CH₈AsN₃O₄ in P2₁/c, monoclinic, at 4 GPa; rVV10; V/N 8 Å³/atom [measured: CH8AsN3O4 (P21/c) at ambient pressure: volume 9.58 Å³/atom (295 K, diffraction)]
BaAg₂SiSe₂Te₂ in Fmm2, orthorhombic, +1% uniaxial strain along [001]; PBEsol; V/N 28 Å³/atom
Pt₄Ni₅ in C2/m, monoclinic, spins ferromagnetic; PBEsol; V/N 13 Å³/atom
V₄W₄Sn in Imm2, orthorhombic, at 4 GPa; MACE-MPA-0 (machine-learned potential); V/N 15 Å³/atom
CaLa2HfO6 in P-6m2; LDA; V/N 15 Å³/atom
NiGeS₂ in P4/nmm, tetragonal; r²SCAN+rVV10; V/N 19 Å³/atom
TlInF₆ in R3̄, rhombohedral; HSE06 (remark: doubtful: it relaxed to a cell whose proportions differ from the given one's by over 8%); V/N 17 Å³/atom
ordered Ba₀.₅Ca₀.₅PdSi in P4mm, tetragonal; r2SCAN; V/N 23 Å³/atom
Ba₂TiTaO₆ in Fm3̄m, cubic, at 3 GPa; WC; V/N 13 Å³/atom
Sc₂O₂Se in Immm, orthorhombic; PBE0; V/N 17 Å³/atom
PtPd₂Cu₉ in P4/mmm, tetragonal, -2% uniaxial strain along [100]; r2SCAN; V/N 12 Å³/atom
Bi₃GaS₃Te₃ in Pm, monoclinic; r²SCAN+rVV10; V/N 30 Å³/atom
VNiSb in P63/mmc; PBEsol; V/N 14 Å³/atom
MoPd₇ in I4/mmm, tetragonal, -2.25% biaxial strain in the (100) plane; PET-MAD-S 1.6 (machine-learned potential); V/N 15 Å³/atom
LaGa6Al in P4/mmm, +1% uniaxial strain along [110]; PET-OMat-S (machine-learned potential); V/N 21 Å³/atom
C6H4ClNO2 in P-1; rVV10; V/N 11 Å³/atom [measured: volume 11.01 Å³/atom (90 K, diffraction)]
Fe₂Pt₅Zn in I4/mmm, tetragonal, spins alternating (100) planes; PBEsol; V/N 14 Å³/atom
Au5Ag4Bi in P3m1; BEEF-vdW; V/N 23 Å³/atom
W₂NiAl₃ in R3̄m, rhombohedral; PBEsol; V/N 14 Å³/atom
Ge3TeS3Se2 in P3m1; rev-vdW-DF2; V/N 22 Å³/atom
MoW₆Al in P4/mmm, tetragonal; PBEsol; V/N 16 Å³/atom
MgPd₂Ag in Fm3̄m, cubic; EAM (force field); V/N 17 Å³/atom
InSbTe2 in Imma; PBEsol; V/N 30 Å³/atom
bcc sodium; r2SCAN; V/N 37 Å³/atom [measured: volume 39.49 Å³/atom (293 K, diffraction)]
In6PN2Sb3 in Cm; r2SCAN; V/N 26 Å³/atom
Ba₂BiTaO₆ in C2/m, monoclinic, -3% uniaxial strain along [010]; HSE06; V/N 15 Å³/atom
Sc₅AlGaN₇ in R3m, rhombohedral; PET-OMat-S (machine-learned potential); V/N 11 Å³/atom
Au₂In₃Sb₂ in Fmm2, orthorhombic; r2SCAN (remark: doubtful: it relaxed to a cell whose proportions differ from the given one's by over 8%); V/N 24 Å³/atom
VW₃S₇Te in P3m1, trigonal; rVV10; V/N 19 Å³/atom
La4OsRhFe2Si8 in Cm, +1.5% biaxial strain in the (001) plane; PET-OMat-S (machine-learned potential); V/N 19 Å³/atom
BaSr2SnO in P4/mmm; r2SCAN; V/N 29 Å³/atom
YCrPd₆ in P4/mmm, tetragonal; LDA (remark: not the ground state); V/N 15 Å³/atom